## rhombohedral manganese boride MnB₂ (space group R-3m)
OFR2 results
N(E) within ~0.2 eV of EF: 0.583 states/eV per atom

## rhombohedral intermetallic Pd₂NiSn₄ (space group R-3m), +1.5% strain applied along the [1-100] axis
PET-OMat-S (machine-learned potential) results
mean atomic volume: 21 Å^3/atom

## monoclinic aluminum bismuth oxide AlBiO₃ (space group C2/m)
WC results
average electron effective mass: 0.73 m0

## Hf5PbSe8 (space group C2/m)
rVV10 results
mean atomic volume: 24 Å^3/atom

## C2N4O4S3 (space group C2/c), at 1.5 GPa
rVV10 results
remark: without LO-TO splitting
highest Γ-point phonon frequency: 1458 cm-1

## hexagonal In₂SeS (space group P-6m2)
PBE0@PBE results
calculated direct band gap: 1.930 eV

## monoclinic GaKSiS₄ (space group C2)
LDA results
remark: doubtful: it includes the strain energy of another functional's geometry
total energy minus that of the I-4 configuration in which 100% of pairs are unlike: 30.93 meV atom⁻¹

## monoclinic Ga₂Li₂S₃Te (space group C2)
PBEsol results
mean atomic volume: 22 Å^3/atom

## tetragonal yttrium zirconium germanide YZrGe (space group I4/mmm)
HSE06 results
calculated band gap: 0.0 eV

## orthorhombic Sb₂TeO₆ (space group Aea2)
TASK results
average electron effective mass: 0.48 m0

## tetragonal intermetallic LuNb₂Al₄ (space group I4/mmm), under biaxial strain of +3% in the (001) plane, other dimensions fixed
optB88-vdW results
N(E) within ~0.2 eV of EF: 0.536 states/eV per atom

## trigonal tungsten molybdenum titanium selenide WMo₂TiSe₈ (space group P3m1), +1.2% strain applied along the [11-20] axis
optB86b-vdW results
N(E) within ~0.4 eV of EF: 0.180 states/eV per atom

## tetragonal intermetallic NbRh (space group P4/mmm)
RPA@r2SCAN results
remark: doubtful: it includes the strain energy of another functional's geometry
heat of formation: -0.4 eV atom⁻¹

## Hf2VIn (space group P4/mmm)
N12 results
θD from elastic constants: 270.4 K

## Ti2Ag2CoCuAl2 (space group P-4m2)
r²SCAN results
remark: doubtful
θD from elastic constants: 331.7 K

## tetragonal Pb₂SeS (space group P4/mmm), (001) biaxial strain, ε = -1.5%
LDA results
mean atomic volume: 25 Å^3/atom

## trigonal strontium magnesium silver arsenide Sr₃Mg₂Ag₂As₄ (space group P-3m1)
PBEsol results
remark: doubtful: the gap is so narrow that the bands may be crossed or inverted
calculated direct band gap: 0.093 eV

## tetragonal intermetallic Ti₄AgAl₅ (space group P4/mmm), under uniaxial strain of +2.4% in the [001] direction, other dimensions fixed
PBEsol results
N(E) within ~0.2 eV of EF: 0.758 states/eV per atom
strain-induced change in total energy: 4.060 meV atom⁻¹
tension-positive uniaxial stress: 3.582 GPa

## NiAs-type BaO, (10-10) biaxial strain, ε = -2%
PBEsol results
strain-induced change in total energy: 7.195 meV atom⁻¹
mean in-plane stress σ∥ (positive = tensile): -2.804 GPa

## tetragonal magnesium lanthanum iridium germanide MgLaIrGe₂ (space group I-4m2), +1.2% strain applied along the [001] axis
HSEsol results
calculated band gap: 0.0 eV

## rhombohedral AlLaP₂O₆ (space group R-3m), pressure: 15 GPa
PBEsol results
remark: doubtful
hole effective mass (harmonic mean over directions): 2.914 m0

## Ca2Pd2Sn3Pb (space group Cm), on the lattice of Ca2Pd2Sn3Ge
LDA results
N(E) within ~0.2 eV of EF: 0.366 states/eV per atom

## MnPdSb4 (space group P2/m), spins 90° spiral
HSE06 results
magnetization M: 0.0 Bohr magnetons per atom

## tetragonal lead lanthanum niobium oxide PbLa₂Nb₂O₉ (space group I4/mmm), at the lattice parameters of BaLa₂Nb₂O₉
HSE06 results
calculated direct band gap: 3.422 eV

## Pb2CdSnS4 (space group P4mm), +0.5% biaxial strain in the (001) plane
WC results
strain-induced change in total energy: 0.558 meV atom⁻¹
mean in-plane stress σ∥ (positive = tensile): 0.782 GPa

## Sc2YAlN4 (space group Cmm2)
PET-OMat-S (machine-learned potential) results
heat of formation: -1.6 eV atom⁻¹

## monoclinic titanium molybdenum tin sulfide TiMoSn₂S₈ (space group P2/m)
r2SCAN+D3(BJ) results
N(E) within ~0.4 eV of EF: 0.367 states/eV per atom

## monoclinic vanadium tin titanium sulfide VSnTiS₆ (space group Cm)
r2SCAN+D3(BJ) results
remark: doubtful
N(E) within ~0.2 eV of EF: 0.244 states/eV per atom

## orthorhombic intermetallic UAu₂ (space group Cmcm)
PBEsol results
N(E) within ~0.2 eV of EF: 2.787 states/eV per atom
spin polarisation in the vicinity of the Fermi level: 74.16 %
maximum spin magnetic moment on a single atom: 2.148 μB
measured: UAu2 (P6/mmm): ordered moment = 1 μB (for U, 2 K, magnetometry and neutron diffraction)

## ScAg2O4 (space group I41/a), +0.75% uniaxial strain along [001]
r²SCAN results
strain-induced change in total energy: 0.383 meV atom⁻¹
tension-positive uniaxial stress: 1.487 GPa

## monoclinic Sc₆InBAl₄N₁₂ (space group Cm)
r²SCAN results
hole effective mass (harmonic mean over directions): 0.683 m0

## tetragonal calcium gallium oxide Ca₃Ga₂O₆ (space group I4/mmm), under uniaxial strain of +2% in the [100] direction, other dimensions fixed
HSE06 results
calculated band gap: 3.1 eV